Calculated properties

formula & symmetry & case & theory & remark & result & experiment \\
\hline
ordered Sn$_{0.5}$Si$_{0.375}$Ge$_{0.125}$ & P3m1 & - & HSE06 & - & calculated minimum direct energy gap 0.772 eV & - \\
Ag$_{4}$In$_{4}$S$_{3}$Se$_{5}$ & P1 & +2% biaxial strain in the (001) plane & sX-LDA & - & calculated minimum direct energy gap 1.073 eV & - \\
AgAlKS$_{4}$Tl & I$\bar{4}$ & - & WC & - & calculated minimum direct energy gap 1.560 eV & - \\
YNbO$_{4}$ (yttrium niobate) & P$\bar{4}$m2 & - & TPSS & - & calculated minimum direct energy gap 2.001 eV & YNbO4 (monoclinic fergusonite, C2/c): band gap = 4.56 eV (powder, 300 K, diffuse reflectance) \\
RbTe & Pbam & +2.4% uniaxial strain along [100] & HSE06@PBE & - & calculated minimum direct energy gap 1.701 eV & - \\
InPO4 & P6222 & - & HSE06 & - & calculated minimum direct energy gap 5.180 eV & - \\
ordered Hf$_{0.8}$Zr$_{0.2}$Se$_{2}$ & - & 2D sheet, +0.75% biaxial strain in its plane & HSE06 & - & calculated minimum direct energy gap 2.095 eV & - \\
Sn4Pb2STe5 & P3m1 & - & HSE06 & - & calculated minimum direct energy gap 0.445 eV & - \\
ordered Sn$_{0.2}$Si$_{0.8}$ & I$\bar{4}$m2 & - & HSE06 & - & calculated minimum direct energy gap 0.841 eV & - \\
ordered Si$_{0.125}$Ge$_{0.875}$ & P$\bar{4}$m2 & -3% uniaxial strain along [001] & r2SCAN & - & calculated minimum direct energy gap 0.438 eV & - \\
ClI$_{3}$Zr & P6$_{3}$mc & - & r2SCANh & - & calculated minimum direct energy gap 3.723 eV & - \\
Pb$_{3}$S$_{2}$Se$_{2}$Zn & R3m & - & PBEsol & doubtful: the gap is so narrow that the bands may be crossed or inverted & calculated minimum direct energy gap 0.271 eV & - \\
LaLiTe$_{2}$ & R$\bar{3}$m & - & AM05 & - & calculated minimum direct energy gap 1.862 eV & - \\
Cu3KRb2As2 & R-3m, rhombohedral & - & HSE06 & - & calculated minimum direct energy gap 2.104 eV; median photon energy hν for optical transitions 4.380 eV & - \\
CdGa$_{4}$Sb$_{4}$Se & R3m & +1.6% biaxial strain in the (0001) plane, other dimensions held & GW (G0W0 from r2SCAN) & - & calculated minimum direct energy gap 0.788 eV & - \\
SiSe$_{2}$ (silicon diselenide) & Ibam & at 2 GPa & DSH & - & calculated minimum direct energy gap 3.231 eV; median photon energy hν for optical transitions 7.606 eV & - \\